Calculations on InGa2BP4 in P-4m2 with MS1 yield an average volume per atom of 19 A^3/atom. With MACE-MPA-0 (machine-learned potential), we obtain for Co3Al2 in #166 (+1.6% [0001] uniaxial strain) an average volume per atom of 13 A^3/atom. With DFT (r2SCAN), we obtain for CsAgPtF6 in #149 an average volume per atom of 21 A^3/atom. With DFT (PBEsol), we obtain for SiO2 in I4/m an average volume per atom of 10 A^3/atom. In the lab, SiO2 (P3121) shows a volume of 12.58 Å³/atom (diffraction).